{"compound": "Sc2O2Se", "space_group": "I4/mmm", "system": "at 15 GPa", "method": "GW (G₀W₀@PBE)", "calculated VBM–CBM gap [eV]": 2.47}
{"compound": "AsI3 (arsenic triiodide)", "system": "2D sheet, biaxial strain ε_∥ = +1%", "method": "HSE06@PBE", "calculated VBM–CBM gap [eV]": 2.92}
{"compound": "GeSi7", "space_group": "Amm2", "system": "at 3 GPa", "method": "HSE06@PBE", "calculated VBM–CBM gap [eV]": 1.00}
{"compound": "ordered MoS1.5Se0.5", "space_group": "Pmm2", "method": "r2SCAN+rVV10", "calculated VBM–CBM gap [eV]": 0.83, "experiment": "MoS1.5Se0.5 (alloy, P63/mmc): optical gap = 1.79 eV (1 layer, photoluminescence)"}
{"compound": "PtSSe", "space_group": "P-6m2", "method": "WC", "calculated VBM–CBM gap [eV]": 0.00}
{"compound": "Be12Ni", "space_group": "I4/mmm", "method": "DFT-PBEsol", "calculated VBM–CBM gap [eV]": 0.00}
{"compound": "FeCo3Si4", "space_group": "R3", "method": "DFT-PBEsol", "calculated VBM–CBM gap [eV]": 0.00}
{"compound": "SnSb2Te4", "system": "2D sheet, biaxial strain ε_∥ = -0.8%", "method": "DFT-HSE06", "remark": "doubtful: the step to a band edge, which was taken from another method's bands, may not hold here", "calculated VBM–CBM gap [eV]": 0.83}
{"compound": "ZrTiVSi3", "space_group": "Amm2", "method": "DFT-r2SCAN", "calculated VBM–CBM gap [eV]": 0.00}
{"compound": "SnPbS2", "space_group": "P4/nmm", "system": "same cell size and shape as SnPbSe2", "method": "PBE0", "calculated VBM–CBM gap [eV]": 1.58, "experiment": "unstrained SnPbS2 (Pnma): optical gap = 1.05 eV"}
{"compound": "ZnSO4 (zinc sulfate)", "space_group": "F-43m", "method": "HSE06@PBE", "calculated VBM–CBM gap [eV]": 6.20}
{"compound": "ordered W0.5Mo0.5Te2", "space_group": "P-6m2", "method": "HSE06@PBE", "calculated VBM–CBM gap [eV]": 1.11}